According to r²SCAN, tetragonal AlNiTi [P4122, No. 91] has an average volume per atom of 14 Å^3/atom.
According to r²SCAN, triclinic Hf2LuO8Ta [P1, No. 1] has an average volume per atom of 12 Å^3/atom.
At the r2SCAN+rVV10 level, LaSeBr [P4/nmm] shows an average volume per atom of 31 Å^3/atom.
According to r²SCAN, monoclinic Cd4HgO5 [C2, No. 5] has an average volume per atom of 14 Å^3/atom.
At the HSE06 level, tetragonal Be3MnTe4 [I-42m, No. 121] shows an average volume per atom of 25 Å^3/atom.
At the r²SCAN level, Ni3BeGa2 [P4/mmm] shows an average volume per atom of 11 Å^3/atom.
At the r²SCAN level, Ti7W [Im-3m] shows an average volume per atom of 17 Å^3/atom.
According to GGA-PBE, hexagonal Nb3NiSe6 [P6322, No. 182] has an average volume per atom of 20 Å^3/atom.
According to r2SCAN+U, tetragonal Fe4O11Sr4 [I4/mmm, No. 139] has an average volume per atom of 12 Å^3/atom. As measured, Fe4O11Sr4 (Cmmm) has a volume of 12.17 Å³/atom (diffraction).
At the r²SCAN level, TaNi2Os [Pmmn] shows an average volume per atom of 13 Å^3/atom.
According to r²SCAN, triclinic CuF8Mn2Na [P-1, No. 2] has an average volume per atom of 13 Å^3/atom.
According to r2SCANh, orthorhombic BBa2HN2 [Cmcm, No. 63] has an average volume per atom of 19 Å^3/atom.
According to r²SCAN, orthorhombic MgSiSr [Pnma, No. 62] has an average volume per atom of 25 Å^3/atom.
According to r2SCAN+rVV10, FeTiS2 [P-3m1] has an average volume per atom of 15 Å^3/atom.
At the GGA-PBE level, tetragonal Ba4Bi3KO [I4/mcm, No. 140] shows an average volume per atom of 39 Å^3/atom. In the lab, Ba4Bi3KO (I4/mcm) shows a volume of 37.22 Å³/atom (293 K, diffraction).
According to r²SCAN, tetragonal Pd2ScSn2Ta [I-42d, No. 122] has an average volume per atom of 21 Å^3/atom.
At the r²SCAN level, orthorhombic Ba2H6Pt [Cmce, No. 64] shows an average volume per atom of 14 Å^3/atom.
At the r²SCAN level, filled skutterudite Fe4NdP12 shows an average volume per atom of 14 Å^3/atom. Experimentally, Fe4NdP12 (Im-3) has a volume of 14.00 Å³/atom (diffraction).
According to GGA-PBE, monoclinic Bi3NaS5 [C2/m, No. 12] has an average volume per atom of 26 Å^3/atom.
According to r²SCAN, orthorhombic PReW [Pnma, No. 62] has an average volume per atom of 14 Å^3/atom.
At the r2SCAN+rVV10 level, TiCl3 [Immm] shows an average volume per atom of 23 Å^3/atom. Experimentally, TiCl3 (R-3) has a volume of 24.04 Å³/atom (diffraction).
At the r2SCAN+rVV10 level, cubic AgK3O [Pm-3m, No. 221] shows an average volume per atom of 29 Å^3/atom.
According to r2SCAN+D3, Ba2IrH2 [I4/mmm] has an average volume per atom of 25 Å^3/atom.
At the r2SCAN+rVV10 level, orthorhombic Bi2MgSr2 [Cmc21, No. 36] shows an average volume per atom of 35 Å^3/atom.
At the r2SCAN+rVV10 level, triclinic H4MnO4Rb [P-1, No. 2] shows an average volume per atom of 10 Å^3/atom.
According to GGA-PBE, cubic IrLiLuSb [F-43m, No. 216] has an average volume per atom of 18 Å^3/atom.
At the r2SCAN+rVV10 level, tetragonal AsFe5S4 [P4/n, No. 85] shows an average volume per atom of 19 Å^3/atom.
According to r²SCAN, rhombohedral Cu4P3Zr [R-3m, No. 166] has an average volume per atom of 15 Å^3/atom.
At the GGA-PBE level, cubic Fe4HfSc [F-43m, No. 216] shows an average volume per atom of 14 Å^3/atom.
According to GGA-PBE, NdCdAsO [P4/nmm] has an average volume per atom of 21 Å^3/atom.
According to r2SCAN+rVV10, tetragonal Ag5RbSe3 [P4/nbm, No. 125] has an average volume per atom of 22 Å^3/atom. As measured, it has a volume of 22.83 Å³/atom (diffraction).
At the r²SCAN level, monoclinic BaFe2LaN3O [C2/m, No. 12] shows an average volume per atom of 15 Å^3/atom.